{"compound": "Pa5U2N12", "space_group": "P-1", "method": "PBE", "average volume per atom [Å^3/atom]": 14}
{"compound": "ordered TlBr0.5Cl0.5", "space_group": "I4_1md", "method": "r²SCAN+rVV10", "average volume per atom [Å^3/atom]": 31}
{"compound": "HgMnCrF6", "space_group": "P4_2/mmc", "method": "PBE", "average volume per atom [Å^3/atom]": 15}
{"compound": "BaSrBi", "space_group": "I4/mmm", "method": "r2SCAN", "average volume per atom [Å^3/atom]": 43}
{"compound": "TiNbCr4", "space_group": "F-43m", "method": "r2SCAN", "average volume per atom [Å^3/atom]": 14}
{"compound": "CoNiSb2", "space_group": "P-3m1", "method": "r²SCAN+rVV10", "average volume per atom [Å^3/atom]": 17}
{"compound": "KSnBr3 (potassium tin tribromide)", "space_group": "R3c", "method": "r²SCAN+rVV10", "average volume per atom [Å^3/atom]": 36}
{"compound": "Be11CP6", "space_group": "R3", "method": "r²SCAN+rVV10", "average volume per atom [Å^3/atom]": 12}
{"compound": "BiSbS2F2", "space_group": "P2_1", "method": "r²SCAN+D4", "average volume per atom [Å^3/atom]": 21}
{"compound": "AgV2O2F5", "space_group": "I4/mmm", "method": "r²SCAN+rVV10", "average volume per atom [Å^3/atom]": 12}
{"compound": "NbO (niobium monoxide)", "space_group": "Pm-3m", "observed": "volume = 12.44 Å³/atom (diffraction)", "method": "PBEsol", "average volume per atom [Å^3/atom]": 12}
{"compound": "CaIn2N2", "space_group": "R-3m", "method": "r2SCAN", "average volume per atom [Å^3/atom]": 16}
{"compound": "PbSeO3 (lead selenite)", "space_group": "Cc", "observed": "PbSeO3 (P21/m): volume = 16.00 Å³/atom (diffraction)", "method": "PBE", "average volume per atom [Å^3/atom]": 18}
{"compound": "V5Cr2C5", "space_group": "C2/m", "method": "r2SCAN", "average volume per atom [Å^3/atom]": 10}
{"compound": "BaHfI6", "space_group": "P312", "method": "HSE06+D3", "average volume per atom [Å^3/atom]": 44}
{"compound": "MoPt2Zn", "space_group": "P4/mmm", "system": "no spin", "method": "r2SCAN", "average volume per atom [Å^3/atom]": 15}
{"compound": "NiS2O7", "space_group": "P2_1", "method": "PBE", "average volume per atom [Å^3/atom]": 14}
{"compound": "MgAu4Sn5", "space_group": "Pmc2_1", "method": "r2SCAN", "average volume per atom [Å^3/atom]": 23}
{"compound": "CsCaBi", "space_group": "P6_3/mmc", "method": "HSEsol", "average volume per atom [Å^3/atom]": 46}
{"compound": "wurtzite manganese(II) oxide", "space_group": "P6_3mc", "observed": "volume = 13.26 Å³/atom (diffraction)", "method": "PBE", "average volume per atom [Å^3/atom]": 13}
{"compound": "CaAg4Si2", "space_group": "Cmmm", "system": "ISPIN = 1", "method": "r2SCAN", "average volume per atom [Å^3/atom]": 19}
{"compound": "Na4CoO3", "space_group": "Cc", "observed": "volume = 14.67 Å³/atom (diffraction)", "method": "r2SCAN", "average volume per atom [Å^3/atom]": 14}
{"compound": "LiBi", "space_group": "P4/mmm", "method": "r2SCAN", "average volume per atom [Å^3/atom]": 24}
{"compound": "TaMnSi", "space_group": "Pnma", "method": "r2SCAN", "average volume per atom [Å^3/atom]": 14}